Calculated properties

* In2Al3P4As (space group #44): HSE06@PBE calculated band gap Eg 2.15 eV
* InGaSSe (space group P3m1), sheet, 3 layers: optB88-vdW calculated band gap Eg 0.96 eV
* hcp nickel, (0001) slab, 15.9-Å-thick slab: LDA calculated band gap Eg 0.00 eV [experiment: bulk Ni (Fm-3m): band gap 0 eV (a metal, no gap)]
* L12 lanthanum tristannide (space group #221): r2SCAN calculated band gap Eg 0.00 eV [experiment: band gap 0 eV (a metal, no gap)]
* wurtzite GaN (space group P63mc), (10-10) surface, 13.8 Å film: PBE calculated band gap Eg 1.75 eV [experiment: bulk GaN (2H, P63mc): band gap 3.4 eV]
* CoCuAl2 (space group #123), (110) slab, 6.1-Å-thick slab: PBEsol calculated band gap Eg 0.00 eV
* CdHgSSe (space group #156), (11-20) slab, 6.5-Å-thick slab: HSEsol calculated band gap Eg 2.24 eV
* In2Al8P5Sb4As (space group #8): rSCAN calculated band gap Eg 0.78 eV